Calculated properties

Within EAM (force field), rhombohedral Ta₂Fe₃Ni (space group R-3m, rhombohedral) is found to have a volume of 13 Å³/atom.
monoclinic K₅H₄F (space group C2/m, monoclinic) was studied in HISS, where its volume equals 22 Å³/atom.
Zr2O (space group P-3m1) was studied in SevenNet-0 (machine-learned potential), where its volume equals 15 Å³/atom.
Within N12, cubic Ti₆In₂CN (space group Fm-3m, cubic) is found to have a volume of 14 Å³/atom.
Within DFT-PBEsol, tetragonal FeIr₃ (space group P4/mmm, tetragonal) (+0.75% (001) biaxial strain) is found to have a volume of 13 Å³/atom.
WMoPtAl (space group F-43m) was studied in hybrid DFT (HSE06), where its volume equals 15 Å³/atom.
Within DFT-PBEsol, orthorhombic V₂B₃ (space group Cmcm, orthorhombic) (+1% (001) biaxial strain) is found to have a volume of 8 Å³/atom. When unstrained V2B3 (Cmcm) is measured, the volume is 8.41 Å³/atom (diffraction).
monoclinic LaYTa₂O₈ (space group C2, monoclinic) was studied in MACE-MPA-0 (machine-learned potential), where its volume equals 13 Å³/atom.
Within DFT (r2SCAN), Ni2In-type strontium difluoride (space group P6₃/mmc, hexagonal) is found to have a volume of 14 Å³/atom. When SrF2 (Fm-3m) is measured, the volume is 15.54 Å³/atom (diffraction).
monoclinic CSi₄ (space group C2/m, monoclinic) was studied in DFT (r2SCAN), where its volume equals 16 Å³/atom.
Within DFT (r2SCAN), tetragonal TmAgTe₂ (space group P-42₁m, tetragonal) is found to have a volume of 30 Å³/atom.
Within SCAN+rVV10, Hf2Ru6B (space group Fm-3m) is found to have a volume of 14 Å³/atom.
Within r2SCAN+D3(BJ), orthorhombic LaSeCl (space group Pmmn, orthorhombic) is found to have a volume of 29 Å³/atom.
monoclinic YBr₃ (yttrium tribromide) (space group C2/m, monoclinic) was studied in r2SCAN+rVV10, where its volume equals 34 Å³/atom.
Within MACE-MPA-0 (machine-learned potential), tetragonal Cu₄ZrS₄ (space group I-42m, tetragonal) is found to have a volume of 19 Å³/atom.
Within PBE0, tetragonal NaLiPbGeS₄ (space group I-4, tetragonal) is found to have a volume of 22 Å³/atom.